Comparing methods with experiment: volume

C19H16N2O4 (P1)
- lab: 9.48 Å³/atom (298 K, diffraction)
- calculated, r2SCAN+rVV10: 9.02 Å³/atom

C11H7N (P21)
- lab: 10.20 Å³/atom (100 K, diffraction)
- calculated, r2SCAN+D3(BJ)-ATM: 9.954 Å³/atom
- calculated, r2SCAN+D3(BJ): 9.818 Å³/atom
- calculated, HSE06+D3: 10.27 Å³/atom
- calculated, r2SCAN+rVV10: 9.75 Å³/atom
- calculated, PET-MAD-S 1.6+D3(BJ) (machine-learned potential): 10.05 Å³/atom
- calculated, rVV10: 9.845 Å³/atom

C4H4CaO6 (C2/c)
- lab: 9.39 Å³/atom (298 K, diffraction)
- calculated, r2SCAN+rVV10: 9.14 Å³/atom

C6H4Br2O (P21/c)
- lab: 13.47 Å³/atom (150 K, diffraction)
- calculated, r2SCAN+rVV10: 12.88 Å³/atom

C8H10 (P21/c)
- lab: 9.18 Å³/atom (160 K, diffraction)
- calculated, PET-OMat-S+D3(BJ) (machine-learned potential): 8.631 Å³/atom
- calculated, HSE06+D3: 8.727 Å³/atom
- calculated, r2SCAN+rVV10: 8.39 Å³/atom
- calculated, rVV10: 8.473 Å³/atom
- calculated, r2SCAN+D3(BJ): 8.453 Å³/atom

Ti3O5 (P2/c)
- lab: 10.72 Å³/atom (150 K, diffraction)
- calculated, r2SCAN+U: 10.92 Å³/atom

SrIr2B2 (Fddd)
- lab: 15.19 Å³/atom (diffraction)
- calculated, DFT-r2SCAN: 15.29 Å³/atom
- calculated, PET-OMat-S (machine-learned potential): 15.59 Å³/atom
- calculated, DFT (LDA): 14.9 Å³/atom
- calculated, MACE-MPA-0 (machine-learned potential): 15.74 Å³/atom
- calculated, DFT-PBE: 15.49 Å³/atom
- calculated, DFT-HSE06: 15.14 Å³/atom
- calculated, DFT-PBEsol: 15.07 Å³/atom
- calculated, PET-OMAD-S (machine-learned potential): 15.04 Å³/atom

RbUO3Cl (P21/m)
- lab: 20.88 Å³/atom (296 K, diffraction)
- calculated, r2SCAN+rVV10: 20.47 Å³/atom
- calculated, PBEsol+SOC: 20.74 Å³/atom
- calculated, PET-OMat-S (machine-learned potential): 22.2 Å³/atom
- calculated, MACE-MPA-0 (machine-learned potential): 22.69 Å³/atom
- calculated, r2SCAN+SOC: 21.18 Å³/atom
- calculated, DFT-r2SCAN: 21.24 Å³/atom
- calculated, DFT-PBEsol: 20.72 Å³/atom

TlMoO2(PO4) (Fddd)
- lab: 14.89 Å³/atom (diffraction)
- calculated, DFT-r2SCAN: 15.01 Å³/atom

Li2MgPb (Fm-3m)
- lab: 19.49 Å³/atom (diffraction)
- calculated, DFT-PBEsol: 19.13 Å³/atom
- calculated, rev-vdW-DF2: 19.56 Å³/atom
- calculated, DFT (LDA): 18.48 Å³/atom
- calculated, PET-MAD-S 1.6 (machine-learned potential): 19.35 Å³/atom
- calculated, MS2: 19.35 Å³/atom
- calculated, r2SCAN+rVV10: 19.13 Å³/atom
- calculated, DFT-r2SCAN: 19.36 Å³/atom
- calculated, DFT-PBE: 19.87 Å³/atom

CaZnSn (P63mc)
- lab: 23.86 Å³/atom (diffraction)
- calculated, DFT (LDA): 21.86 Å³/atom
- calculated, DFT-PBE: 24.13 Å³/atom
- calculated, PET-MAD-S 1.6 (machine-learned potential): 23.68 Å³/atom
- calculated, DFT-PBEsol: 22.82 Å³/atom
- calculated, DFT-HSE06: 23.94 Å³/atom
- calculated, MS2: 23.18 Å³/atom
- calculated, OFR2: 22.86 Å³/atom
- calculated, DFT-r2SCAN: 23.59 Å³/atom

CsK2 (P63/mmc)
- lab: 87.50 Å³/atom (diffraction)
- calculated, MACE-MPA-0 (machine-learned potential): 86.8 Å³/atom
- calculated, PW91: 72.13 Å³/atom
- calculated, DFT-r2SCAN: 92.56 Å³/atom
- calculated, r2SCAN+rVV10: 89.69 Å³/atom
- calculated, DFT-PBE: 88.39 Å³/atom

HfTe4Cl6 (P-1)
- lab: 30.88 Å³/atom (diffraction)
- calculated, r2SCAN+D4: 31.26 Å³/atom
- calculated, r2SCAN+rVV10: 30.49 Å³/atom
- calculated, rev-vdW-DF2: 30.49 Å³/atom

EuAuSb (P63/mmc)
- lab: 26.70 Å³/atom (diffraction)
- calculated, r2SCAN+D4: 26.49 Å³/atom
- calculated, AM05: 25.36 Å³/atom
- calculated, PBE0: 27.54 Å³/atom
- calculated, DFT-PBE: 27.12 Å³/atom
- calculated, DFT-HSE06: 27.57 Å³/atom
- calculated, DFT (LDA): 24.41 Å³/atom
- calculated, DFT-PBEsol: 25.35 Å³/atom
- calculated, DFT-r2SCAN: 26.92 Å³/atom

WCl6 (R-3)
- lab: 25.50 Å³/atom (diffraction)
- calculated, DFT (LDA): 22.28 Å³/atom
- calculated, PET-OMATPES (a learned potential that was trained on r2SCAN), at its own relaxed structure and not DFT's: 27.74 Å³/atom
- calculated, MS2: 29.37 Å³/atom
- calculated, DFT-PBEsol: 27.1 Å³/atom
- calculated, DFT-r2SCAN: 27.6 Å³/atom
- calculated, PBE0: 35.31 Å³/atom
- calculated, DFT-HSE06: 34.89 Å³/atom
- calculated, DFT-PBE: 35.31 Å³/atom

HfGa2 (I41/amd)
- lab: 17.36 Å³/atom (diffraction)
- calculated, DFT-r2SCAN: 17.18 Å³/atom
- calculated, DFT-PBE: 17.65 Å³/atom
- calculated, DFT-PBEsol: 16.86 Å³/atom
- calculated, PET-OMAD-S (machine-learned potential): 16.95 Å³/atom